Simulation summary

In experiments on Pb2RbBr5 (I4/mcm), the optical gap is 3.51 eV (tetragonal layered, powder, optical absorption spectroscopy). Within B3LYP, tetragonal Pb₂RbBr₅ (space group I4/mcm, #140) is found to have a theoretical band gap of 4.2 eV.
BaTm2CuO5 (space group Pnma) was studied in revPBE+D3 (remark: 4f levels left out), where its theoretical band gap equals 0.9 eV.
When ThOS (P4/nmm) is measured, the band gap is 2.22 eV (single crystal, single-crystal optical absorption). Within PBE0, tetragonal ThOS (space group P4/nmm, #129) is found to have a theoretical band gap of 2.7 eV.
Within SCAN, rhombohedral BaLiB₉O₁₅ (space group R-3c, #167) is found to have a theoretical band gap of 6.2 eV.
In experiments on VCl3 (R-3), the band gap is 2.08 eV (film, 1 layer, 4.3 K, scanning tunnelling spectroscopy). Within vdW-DF3-opt2, rhombohedral VCl₃ (space group R-3, #148) is found to have a theoretical band gap of 0.0 eV.
Measurements on CsCdInTe3 (C2/c) find a band gap of 1.78 eV (monoclinic). CsCdInTe3 (space group C2/c) was studied in LAK, where its theoretical band gap equals 1.6 eV.
In the lab, CsPb2Br5 (I4/mcm) shows an optical gap of 3.4 eV (tetragonal layered, single crystal, UV-vis absorption). tetragonal CsPb2Br5 (space group I4/mcm) (on the r2SCAN+rVV10 structure) was studied in G₀W₀@HSE06, where its theoretical band gap equals 5.0 eV.
Experiment gives Y2SiO5 (C2/c) an optical gap of 6.69 eV (8 K). Within LDA, X2-Y2SiO5 (space group C2/c) is found to have a theoretical band gap of 4.9 eV.
In experiments on RbI (Fm-3m), the band gap is 6.1 eV (rocksalt). rocksalt RbI (space group Fm-3m, #225) was studied in PBEsol, where its theoretical band gap equals 3.8 eV.
Within HSE06, Pb3Bi(PO4)3 (space group Cc) is found to have a theoretical band gap of 5.1 eV.
Within QSGW, Al₂MgO₄ spinel (space group Fd-3m, #227) (at the r²SCAN equilibrium geometry) is found to have a theoretical band gap of 10.3 eV.
berthierite (FeSb2S4) (space group Pnma) was studied in HSEsol, where its theoretical band gap equals 1.8 eV.
Within LAK, orthorhombic ZrSrO₃ (space group Pnma, #62) is found to have a theoretical band gap of 4.3 eV.
Experiment gives Rb3Sb2Br9 (P-3m1) an optical gap of 2.48 eV (at an unstated temperature). Within PBE, trigonal Rb₃Sb₂Br₉ (space group P-3m1, #164) is found to have a theoretical band gap of 1.9 eV.
Zn2MoO4(TeO3) (space group P21) (on the r2SCAN structure) was studied in r2SCANh, where its theoretical band gap equals 4.6 eV.
In experiments on In2HgS4 (Fd-3m), the band gap is 2.0 eV (spinel). Within r2SCANh, spinel In₂HgS₄ is found to have a theoretical band gap of 1.5 eV.